Computed values

crystal  space group  system  functional  remark  result  observed
ZrCoNiZn  F4̄3m  neutral vacant Zr site, 32-atom host supercell, chemical potentials taken from the elemental phases  MACE-MPA-0 (machine-learned potential)  -  ΔE_f 3.15 eV  -
enargite-type Cu₃PSe₄  -  -  GGA-PBEsol  doubtful  theoretical maximum bandgap in the neighbourhood of the Fermi energy 0.296 eV  optical gap 1.4 eV (at room temperature, by diffuse reflectance, on a powder)
Sn₆GeSi₅  Pm  neutral F interstitial defect, cell size N_atoms = 24  GGA-PBEsol  -  N(E) within ~0.4 eV of E_F 0.190 states/eV per atom  -
NaCl-type DyS  -  (110) facet, 7.8-Å-thick slab  GGA-PBEsol  not the ground state  theoretical E_gap 0.00 eV  -
MnRh₆Ga  Pmmm  -  GGA-PBEsol  -  unit-cell edge length a 3.759 Å; unit cell dimension b 5.324 Å; cell parameter along the c axis 5.326 Å  -
MgNb₂Ir₃  P4/mmm  -  GGA-PBEsol  -  cell volume per atom 15.4 Å^3/atom  -
TiPtCuAl  F-43m  (110) surface, 10.8 Å film  optB88-vdW  doubtful: it includes the strain energy of another functional's geometry  specific surface energy 1.80 J m⁻²  -
Hf₂Ti₂N₃  C2/m  (001) facet, 5.1-Å-thick slab  GGA-PBEsol  -  N(E) within ~0.2 eV of E_F 0.901 states/eV per atom  -
Ba₂Ca₃Ag₂  C2/m  -  PET-MAD-S 1.6 (machine-learned potential)  doubtful: it relaxed to a cell whose proportions differ from the given one's by over 8%  cell volume per atom 37.8 Å^3/atom  -
Mn₂Rh₃Sb  P3̄m1  (101̄0) facet, 11.3-Å-thick slab  HSE06 hybrid DFT  -  net magnetization 1.59 μB/atom  -
CrPS₃Te  -  substitutional Co on the Cr site in a sheet, 1-in-6 replacement  DFT-LDA  -  net spin magnetic moment per cell 15 Bohr magnetons; largest local spin magnetic moment μ_spin 2.906 Bohr magnetons  -
LuClBr₂  C2/m  -  r2SCAN+D3(BJ)  -  enthalpy of formation -2.39 eV/atom  -